With PBE, we obtain for Al5Cu3Pt2 (P4/mmm, #123) ((001) in-plane biaxial strain of -0.75%) a perpendicular strain ε⊥ along the (001) normal of 0.815 %.
With PBEsol, we obtain for TiRu2Ag (Fm-3m) an average DOS within approximately ±0.2 eV of the Fermi level of 1.030 states/eV per atom and a mean Fermi velocity ⟨vF⟩ of 3.112 10⁵ m/s.
With PBEsol, we obtain for aluminium tantalate (P-4m2, #115) (under 6 GPa pressure) a calculated Eg (direct) of 3.063 eV.
Calculations on La2CoZrO6 (P4/mmm) with PBE (remark: doubtful: it includes the strain energy of another functional's geometry) yield a ΔHf of -2.8 eV per atom.
With PBEsol, we obtain for In3AlN4 (P-43m, #215) a calculated Eg (direct) of 0.523 eV.
Calculations on a sheet of NbSn3S8 with r2SCAN yield a work function of 6.0 eV.
As measured, MoN (P63mc) has a volume of 10.01 Å³/atom (diffraction). With PET-OMAD-S (machine-learned potential), we obtain for B1-MoN (Fm-3m) a V/N of 10 Å^3/atom.
With LAK, we obtain for AuCa2N (Fm-3m, #225) a direction-averaged hole mass mh (harmonic mean) of 0.287 mₑ.
In the lab, TiNiLa2O6 (P21/c) at ambient pressure shows an ordered moment of 2.05 μB (for Ni, 1.5 K, neutron powder diffraction). Calculations on TiNiLa2O6 (P4/mmm, #123) (under 6 GPa pressure) with PBE yield an average DOS within approximately ±0.2 eV of the Fermi level of 0.161 states/eV per atom, a spin polarization P close to the Fermi level of 10.31 % and a highest spin moment of any atom of 0.533 μB.
With PET-OMat-S (machine-learned potential), we obtain for Ge3Sb4 (P63/m, #176) (remark: without LO-TO splitting) a top zone-centre optical mode of 201 cm-1.
With HSE06, we obtain for HgZnSSe (P3m1) (+1.6% biaxial strain in the (0001) plane) a calculated VBM–CBM gap of 0.8 eV.
With PBE, we obtain for TiCuAl2 (Cmmm) (on the lattice of TiTaAl2) a magnetic moment of 0.0 Bohr magnetons per atom.